Crystal	Symmetry	Functional	Eu²⁺ 5d-4f PL energy (est.) [eV]
Sr4Lu6O13	P2_1/m, No. 11	an estimate of Eu²⁺'s light (r²SCAN+U ΔSCF and a learned potential's force constants, scaled to measurement)	1.18
calcium fluoroberyllate (CaBeF4)	I4_1/a, No. 88	an estimate of Eu²⁺'s light (r²SCAN+U ΔSCF and a learned potential's force constants, scaled to measurement)	3.19